Lu9ZnGa2 intermetallic (#65); SevenNet-0 (machine-learned potential) (remark: doubtful: it relaxed to a cell whose proportions differ from the given one's by over 8%); average volume per atom 26 A^3/atom
orthorhombic PbZrO3; DFT-PBEsol; average volume per atom 14 A^3/atom [lab value: volume 14.27 Å³/atom (100 K, diffraction)]
Ti7Mn2 intermetallic (#12); DFT-r2SCAN; average volume per atom 15 A^3/atom
RbTlZn2Bi2 intermetallic (#164); DFT-r2SCAN; average volume per atom 33 A^3/atom